Computed values

With r2SCAN+rVV10, we obtain for Ca4Sb3 (I-43d) (no spin) a ΔE_f of -1.18 eV/atom. Calculations on tetragonal NaB3C (No. 127) with r²SCAN yield a ΔE_f of -0.17 eV/atom. With r2SCAN+rVV10, we obtain for monoclinic potassium triniobate (No. 11) a ΔE_f of -2.87 eV/atom. Calculations on rhombohedral magnesium dimolybdate (No. 148) with r2SCAN+U yield a ΔE_f of -2.18 eV/atom. With HSE06, we obtain for triclinic Li2Hf3O7 (No. 2) a ΔE_f of -3.18 eV/atom. With r2SCANh, we obtain for triclinic Ca7Zr3Sb2O18 (No. 1) a ΔE_f of -3.10 eV/atom. With r2SCANh, we obtain for Ba2NdBiO6 (C2/m) a ΔE_f of -2.58 eV/atom. Calculations on CeNi2Sn2 (P4/nmm) with r²SCAN yield a ΔE_f of -0.54 eV/atom. With r2SCAN+rVV10, we obtain for Ta2BAs2 (P-3m1) a ΔE_f of -0.41 eV/atom. With r2SCAN+rVV10, we obtain for Ca3Al2P4 (C2/c) a ΔE_f of -1.19 eV/atom. Calculations on trigonal cobalt metagermanate (No. 163) with r2SCAN+U yield a ΔE_f of -1.65 eV/atom. Calculations on NaBF4 (I41/a) with GGA-PBE yield a ΔE_f of -2.92 eV/atom. When NaBF4 (Cmcm) is measured, the formation enthalpy is -1844.7 kJ/mol, or -3.1865 eV/atom (298 K). With r²SCAN, we obtain for rhombohedral Pt4Sn6Sb3Te3 (No. 146) a ΔE_f of -0.39 eV/atom. With GGA-PBE, we obtain for hexagonal W2OsBe3 (No. 194) a ΔE_f of -0.17 eV/atom. Calculations on NaBH4 (P63mc) with GGA-PBE yield a ΔE_f of -0.30 eV/atom. In experiments on NaBH4 (Fm-3m), the formation enthalpy is -189 kJ/mol (298.15 K, quoted from the HSC 5.1 thermochemical database). With r²SCAN, we obtain for rhombohedral Li5TmMg2Ir2 (No. 166) a ΔE_f of -0.29 eV/atom.